Computed values

V2Ir3In in P4/mmm was studied in r2SCAN, where its calculated band gap Eg equals 0.00 eV.

Within WC, TiCo2Al in Fm-3m (fixed TiAg2Al cell) is found to have a density of states within about 0.2 eV of the Fermi energy of 0.622 states/eV per atom, a Fermi-surface average of vF of 2.959 10⁵ m/s, a spin polarization ratio near the Fermi energy of 29.10 % and a highest spin magnetic moment among all atomic sites of 0.940 μB.

Within PET-OMAD-S (machine-learned potential), Ga2AlP2As in Cm is found to have an average volume per atom of 21.0 A^3/atom.

ZnGeO3 in Amm2 was studied in RPA@r2SCAN, where its E_f equals -1.77 eV atom⁻¹.

Pd2Ge in I4/mmm was studied in HSE06, where its density of states within about 0.2 eV of the Fermi energy equals 0.241 states/eV per atom and its Fermi-surface average of vF equals 11.14 10⁵ m/s.

iridium ((111)-plane biaxial strain: +0.8%) was studied in LDA, where its average volume per atom equals 14.0 A^3/atom. In experiments on unstrained Ir (Fm-3m), the volume is 14.15 Å³/atom (diffraction).

MgZnSi in F-43m was studied in AM05, where its average volume per atom equals 18.4 A^3/atom.

Within PBEsol+D3, Al3NP2 in P-4m2 is found to have a calculated direct gap Eg,dir of 0.345 eV.

1T-CrTe2 in P-3m1 was studied in HSE06, where its calculated band gap Eg equals 0.00 eV.

titanium(II) selenide in P63/mmc (uniaxial strain ∥ [0001]: +0.5%) was studied in PBEsol+D3(BJ), where its average volume per atom equals 15.8 A^3/atom. Experiment gives unstrained TiSe (P63/mmc) a volume of 17.06 Å³/atom (diffraction).

NbTe4 in P4/mcc was studied in PBEsol, where its VRH shear modulus G equals 21.19 GPa, its Hill-averaged Young's modulus equals 53.88 GPa, its C11 equals 87.69 GPa, its C12 equals 18.84 GPa, its C13 equals 15.85 GPa and its C33 equals 78.37 GPa.

Pd2CuSn in I4/mmm ((010) plane strained biaxially by -4.5%, remaining dimensions unchanged) was studied in WC, where its density of states within about 0.2 eV of the Fermi energy equals 0.363 states/eV per atom and its Fermi-surface average of vF equals 8.284 10⁵ m/s.

Na2ScO6Br in R-3 (fixed Na2ScO6I cell) was studied in DD-r2SCANH, where its calculated band gap Eg equals 3.43 eV.

Within PBEsol, Co3Al in Fm-3m is found to have an average volume per atom of 11.0 A^3/atom.

Sc2HfCu2 in P-3m1 (fixed Sc2HfIr2 cell) was studied in SCAN, where its density of states within about 0.2 eV of the Fermi energy equals 0.950 states/eV per atom.

Within SevenNet-0 (machine-learned potential), BaIrGe in P4/nmm (+1.5% biaxial strain in the (001) plane) (remark: without LO-TO splitting) is found to have a maximum zone-center phonon frequency (no LO-TO splitting) of 228 cm⁻¹.